DFT results

When C20H16Br2 (P-1, No. 2) (at a pressure of 3 GPa) is calculated with r2SCAN+D3(BJ) (remark: doubtful), the direction-averaged hole mass mh (harmonic mean) is 2.469 m_0. We ran r²SCAN on As2 La4 Ta1 Te1 (P2/m, No. 10) and found that its ΔEf is -0.87 eV/atom. We ran HSE on Br3 Rb1 V1 (P63/mmc, No. 194) and found that its maximum local spin moment is 2.673 Bohr magnetons. Measurements on Br3 Rb1 V1 (P63/mmc) find an ordered moment of 1.5 μB (hexagonal, for V, extrapolated to 0 K). When Fe1 Ga3 Rh2 (P4/mmm, No. 123) is calculated with GGA-PBEsol (remark: without LO-TO splitting), the maximum zone-center phonon frequency (no LO-TO splitting) is 271 cm⁻¹. We ran vdW-DF2 on Al2 Ni3 Pd1 Ti2 (P3m1, No. 156) and found that its density of electronic states g(E) within roughly 0.2 eV on either side of the Fermi level is 0.752 states/eV per atom. When Bi2 Se2 Te1 (I4/mmm, No. 139) is calculated with SevenNet-0 (machine-learned potential) (remark: doubtful: it relaxed to a cell whose proportions differ from the given one's by over 8%), the V/N is 29.7 Å3/atom. When Bi2 Se2 Te1 (R-3m) is measured, the volume is 29.43 Å³/atom (diffraction). We ran r²SCAN on Ge3Si2C (P3m1) (at 6 GPa) and found that its dilatation ΔV/V is -5.523 %. When Zr8OsRu (P-1) (-0.8% uniaxial strain along [001]) is calculated with PET-OMat-S (machine-learned potential), the strain energy is 0.602 meV/atom and the uniaxial stress σ (positive in tension) is -1.182 GPa.